Calculated properties

Within the Hubbard-I limit (on PBEsol, with multiplets scaled to measurement), Gd₄KO₂N₃ [R-3m] is found to have a f-ion oxidation state (Hubbard-I) of 3 and an energy to transfer an electron from the valence band to the f shell (Hubbard-I) of 7.2 eV.

Ni₂B₆O₁₁ [P3₁21] was studied in r2SCAN+U (remark: the magnetic order is undecided), where its magnetic moment equals 0.21 Bohr magnetons per atom.

SnNi₄Sc [F-43m] was studied in r²SCAN, where its modulus of elasticity in shear equals 65.9 GPa and its elastic modulus equals 175 GPa.

NaNbTe2 [P63/mmc] was studied in GGA-PBEsol, where its mean atomic volume equals 24.7 A^3/atom.

Within HSE06, Al₂AsTe [R-3m] is found to have a calculated minimum vertical gap between the valence and conduction bands of 2.32 eV.

NaAgZr2F11 [P-1] was studied in r²SCAN, where its calculated density equals 3.78 g/cm³, its energy relative to competing phases equals 27 meV per atom and its atomisation energy per atom equals 5.03 eV per atom.

Within HSE06, rhombohedral GaLaO₃ [R-3c] is found to have a calculated minimum vertical gap between the valence and conduction bands of 5.60 eV. Measurements on GaLaO3 (Pnma) find a band gap of 4.4 eV.

Ni₁₇Y₂ [R-3m] was studied in GGA-PBE, where its calculated E_gap equals 0.00 eV.

PbFeO2F [P4mm] was studied in GGA-PBE, where its calculated minimum vertical gap between the valence and conduction bands equals 0.92 eV.

AuKP [P6₃/mmc] was studied in r²SCAN, where its mean atomic volume equals 25.3 A^3/atom.

Within GGA-PBEsol, RbAgCdTe2 [I-4m2] is found to have a formation energy from the elements of -0.54 eV per atom.

Si₃As₂P [Amm2] was studied in r²SCAN, where its energy relative to competing phases equals 19 meV per atom.

AgTl₂SbS₄ [C2/c] was studied in HSE06, where its calculated minimum vertical gap between the valence and conduction bands equals 2.47 eV.

Zn₂Mg₃As₂Te₂ [P-4m2] was studied in r2SCANh, where its calculated minimum vertical gap between the valence and conduction bands equals 1.62 eV and its calculated density equals 4.28 g/cm³.

Within r²SCAN, cubic PbCsCl₃ is found to have a r2SCAN-calculated ε_inf of 3.62.

TlPbBrCl2 [Cmcm] was studied in DD-RSH-CAM with spin-orbit coupling, where its calculated Eg^dir − Eg (DD-RSH-CAM) equals 0.30 eV.

Within HSE06, PdAgCs₂Cl₅ [P4/mmm] is found to have a calculated E_gap of 1.50 eV.

TaLuSr₂O₆ [I4/m] was studied in r2SCANh, where its calculated E_gap equals 5.19 eV.

Within GGA-PBE, HoPt2Ge [P63/mmc] (remark: 4f moments left out) is found to have a magnetic moment of 0.00 Bohr magnetons per atom.

Within a fit to the RPA's screening (on r2SCAN's bands), TlOCl [Pmmn] is found to have a screening parameter μ of 1.25 Å⁻¹.

Within r²SCAN, δ-V₂LiO₅ is found to have a mean atomic volume of 12.4 A^3/atom. In the lab, it shows a volume of 12.53 Å³/atom (diffraction).

Within r²SCAN, MnNiSi [Pnma] is found to have a maximum local moment m_max of 3.15 μB, a magnetisation μ0M of 0.99 T, a spin polarization ratio at the Fermi energy (absolute value) of 10 % and an energy of the lowest non-ferromagnetic order relative to the ferromagnetic state of 54.9 meV per magnetic atom. In experiments on MnNiSi (Pnma), the saturation moment per atom is 0.773 μB (300 K, at 20 kOe).

Within r2SCAN+rVV10, K₂CoC₂O₆ [P-1] is found to have a magnetic moment of 0.00 Bohr magnetons per atom.

Within r²SCAN, CaMg3Se4 [P3m1] is found to have a r2SCAN-calculated ε_inf of 4.44.

Tc₂Mo₂Ba₅O₁₅ [P-3m1] (double counting: following, kelvin: 600) was studied in PBEsol+DMFT at 600 K, where its minimum of the magnetic-ion character at the VBM and at the CBM (DMFT, 0 if gapless or if the gap is set by a wide band) equals 24 %.

Within rev-vdW-DF2, TiMgN₂ [R-3m] is found to have a mean atomic volume of 9.8 A^3/atom.

Within r²SCAN, CdNa₂Se₂ [P3m1] is found to have a r2SCAN-calculated ε_inf of 5.33.

Pb₃PtRb [P6₃/mmc] was studied in r2SCAN+rVV10, where its magnetic moment equals 0.00 Bohr magnetons per atom.

Within r²SCAN, CoTl₂I₄ [P2₁] is found to have a mean atomic volume of 40.7 A^3/atom.

Be₂FeB₂ [C2/m] was studied in r²SCAN, where its formation energy from the elements equals 0.03 eV per atom.

Within r2SCAN+rVV10, ZrSrGeO₅ [C2/c] is found to have a mean atomic volume of 14.0 A^3/atom.

Within r2SCAN+D4, Hg₃N₂ [R-3m] is found to have a calculated density of 9.49 g/cm³.